TaRhRuCu in F-43m / DFT (PBEsol) / softest optical mode frequency at q = 0 (negative if unstable) 153.1 1/cm
Ca2LaSc in P4mm / WC / E_f 0.08 eV/atom
W2VZr in P4/mmm / optPBE-vdW / V/N 16.9 A^3/atom
LaRa2AsO6 in Fm-3m / DFT (PBEsol) / theoretical E_g 3.65 eV
HfTaGa in Ima2 / MACE-MPA-0 (machine-learned potential) / V/N 18.1 A^3/atom
AgF in P63/mmc, +2.4% biaxial strain in the (0001) plane / DFT (PBEsol) / V/N 13.9 A^3/atom; vs lab value: unstrained AgF (Fm-3m): volume 14.89 Å³/atom (diffraction)
MgZn2S3 in P3m1, on the lattice of MgCd2S3 / DFT (PBEsol) / softest optical mode frequency at q = 0 (negative if unstable) 41.01 1/cm
Pb4CGe3 in P-4m2, +3% biaxial strain in the (001) plane / rev-vdW-DF2 / theoretical E_g 0.00 eV
chalcopyrite CuAlSe2 in I-42d, +0.75% uniaxial strain along [110] / r2SCAN meta-GGA / softest optical mode frequency at q = 0 (negative if unstable) 64.20 1/cm
PbAlHf4 in I422 / MACE-MPA-0 (machine-learned potential) (remark: without LO-TO splitting) / highest phonon wavenumber at q = 0 (without LO–TO splitting) 267 1/cm
ordered Al0.6Ga0.4Sb0.4As0.6 in Cm, -1% biaxial strain in the (001) plane / HSE06 hybrid DFT / a 13.63 Å / b lattice parameter 4.112 Å / unit-cell parameter c 10.16 Å / density ρ 4.587 g/cc / mean distance to the closest neighbouring atom 2.489 Å / minimum first-shell coordination distance d_min of Ga 2.446 Å
YGa3N4 in Pmm2, on the lattice of InGa3N4 / BEEF-vdW / theoretical minimum direct energy gap 1.866 eV